When TiMoCN (space group P-3m1, #164) is calculated with PBEsol (remark: without LO-TO splitting), the top zone-centre optical mode is 720 cm⁻¹.
When GdPd$_{2}$In (space group Fm-3m, #225) ((001) plane strained biaxially by +1%) is calculated with HSE06 (remark: without LO-TO splitting), the top zone-centre optical mode is 138 cm⁻¹.
When CrAl$_{3}$ (space group I4/mmm, #139) is calculated with HSE06 (remark: not the ground state; doubtful; without LO-TO splitting), the top zone-centre optical mode is 328 cm⁻¹.
When PdAlO$_{2}$ (space group P6$_{3}$/mmc, #194) is calculated with SevenNet-l3i5 (machine-learned potential) (remark: without LO-TO splitting), the top zone-centre optical mode is 755 cm⁻¹.
When Cs$_{3}$RbAu$_{2}$P$_{2}$ (space group Pm, #6) ((001) plane strained biaxially by -3%) is calculated with r2SCAN (remark: without LO-TO splitting), the top zone-centre optical mode is 304 cm⁻¹.
When Y$_{2}$CoRu$_{3}$P$_{4}$ (space group C222, #21) is calculated with PET-OMat-S (machine-learned potential) (remark: without LO-TO splitting), the top zone-centre optical mode is 406 cm⁻¹.
We ran PET-OMat-S (machine-learned potential) on W$_{2}$B$_{3}$ (space group Imm2, #44) (remark: without LO-TO splitting) and found that its top zone-centre optical mode is 802 cm⁻¹.
When ReAlSn (space group P4/nmm, #129) is calculated with PBEsol (remark: without LO-TO splitting), the top zone-centre optical mode is 402 cm⁻¹.
When MgZrIrNi (space group F-43m, #216) is calculated with r2SCAN (remark: without LO-TO splitting), the top zone-centre optical mode is 301 cm⁻¹.
We ran PBEsol on ZrZnSn$_{2}$ (space group P4/mmm, #123) (fixed ZrZnAl$_{2}$ cell) (remark: without LO-TO splitting) and found that its top zone-centre optical mode is 278 cm⁻¹.
In the lab, SiS2 (bulk chain structure of edge-sharing tetrahedra, Ibam) shows a highest zone-centre phonon of 630 cm⁻¹ (Raman). When silicon(IV) sulfide (space group Pna2$_{1}$, #33) is calculated with PBEsol (remark: without LO-TO splitting), the top zone-centre optical mode is 562 cm⁻¹.
We ran PBEsol on rubidium zinc chloride (space group I4/mmm, #139) (remark: without LO-TO splitting) and found that its top zone-centre optical mode is 219 cm⁻¹.
We ran PET-OMAD-S (machine-learned potential) on RbTaF$_{3}$ (space group Pm-3m, #221) (remark: without LO-TO splitting) and found that its top zone-centre optical mode is 446 cm⁻¹.
Measurements on InN (F-43m) find a highest zone-centre phonon of 457 cm⁻¹ (film, Raman scattering). When rock salt indium mononitride (uniaxially strained by -1.5% along [110]) is calculated with SevenNet-l3i5 (machine-learned potential) (remark: without LO-TO splitting), the top zone-centre optical mode is 290 cm⁻¹.
When KTlPb$_{2}$Br$_{6}$ (space group R3, #146) (fixed KTlSn$_{2}$Br$_{6}$ cell) is calculated with r2SCAN (remark: without LO-TO splitting), the top zone-centre optical mode is 148 cm⁻¹.
When BaMgPtO$_{3}$ (space group C2/m, #12) is calculated with PBEsol (remark: without LO-TO splitting), the top zone-centre optical mode is 633 cm⁻¹.
We ran AM05 on AgSbS (space group C2/m, #12) (under an applied pressure of 3 GPa) (remark: without LO-TO splitting) and found that its top zone-centre optical mode is 263 cm⁻¹.
When Fe$_{2}$Ni$_{3}$Pd (space group P4/mmm, #123) is calculated with SevenNet-l3i5 (machine-learned potential) (remark: without LO-TO splitting), the top zone-centre optical mode is 324 cm⁻¹.
We ran WC on Rb$_{2}$AlF$_{6}$ (space group P-3m1, #164) (fixed K$_{2}$AlF$_{6}$ cell) (remark: without LO-TO splitting) and found that its top zone-centre optical mode is 589 cm⁻¹.
When Rb$_{2}$Li$_{2}$ThO$_{4}$ (space group C2/m, #12) is calculated with SevenNet-l3i5 (machine-learned potential) (remark: without LO-TO splitting), the top zone-centre optical mode is 545 cm⁻¹.
When Hf3VP4 (space group P3m1) is calculated with r2SCAN (remark: without LO-TO splitting), the top zone-centre optical mode is 380 cm⁻¹.
We ran AM05 on NbNi$_{2}$Al (space group P4/mmm, #123) (remark: without LO-TO splitting) and found that its top zone-centre optical mode is 333 cm⁻¹.
We ran SevenNet-l3i5 (machine-learned potential) on MgTiCuZn (space group F-43m, #216) ((110) plane strained biaxially by +3%) (remark: without LO-TO splitting) and found that its top zone-centre optical mode is 270 cm⁻¹.
We ran r2SCAN on BaSr$_{3}$AsGe$_{3}$ (space group Pmm2, #25) (remark: doubtful: the k-mesh, or the interpolation on it, may be too coarse; without LO-TO splitting) and found that its top zone-centre optical mode is 171 cm⁻¹.
When Ti3CuZn2 (space group P4/mmm) is calculated with MACE-MPA-0 (machine-learned potential) (remark: without LO-TO splitting), the top zone-centre optical mode is 239 cm⁻¹.
We ran vdW-DF3-opt1 on Ag$_{2}$TeI$_{6}$ (space group P-31m, #162) (remark: without LO-TO splitting) and found that its top zone-centre optical mode is 148 cm⁻¹.
We ran rigid-ion Morse (force field) on TiGeO$_{4}$ (space group I-4m2, #119) ((110) plane strained biaxially by -3.6%) (remark: without LO-TO splitting) and found that its top zone-centre optical mode is 880 cm⁻¹.
When ScZn$_{2}$Ge (space group P4/mmm, #123) is calculated with PBEsol (remark: without LO-TO splitting), the top zone-centre optical mode is 277 cm⁻¹.
When unstrained NiMoO4 (P2/c) is measured, the highest zone-centre phonon is 852 cm⁻¹ (polycrystal, 295 K, Raman spectroscopy). We ran r2SCAN on wolframite-type nickel(II) molybdate (space group P2/c, #13) (uniaxially strained by +2.4% along [100]) (remark: not the ground state; without LO-TO splitting) and found that its top zone-centre optical mode is 832 cm⁻¹.
When CdMg$_{3}$STe$_{3}$ (space group R3m, #160) is calculated with PET-MAD-S 1.6 (machine-learned potential) (remark: without LO-TO splitting), the top zone-centre optical mode is 301 cm⁻¹.
We ran r2SCAN on TaNbSi$_{2}$C$_{4}$ (space group P3m1, #156) ((10-10) plane strained biaxially by -4.5%) (remark: without LO-TO splitting) and found that its top zone-centre optical mode is 826 cm⁻¹.
We ran PET-OMAD-S (machine-learned potential) on Pd$_{2}$PtAl (space group P4/mmm, #123) (remark: without LO-TO splitting) and found that its top zone-centre optical mode is 335 cm⁻¹.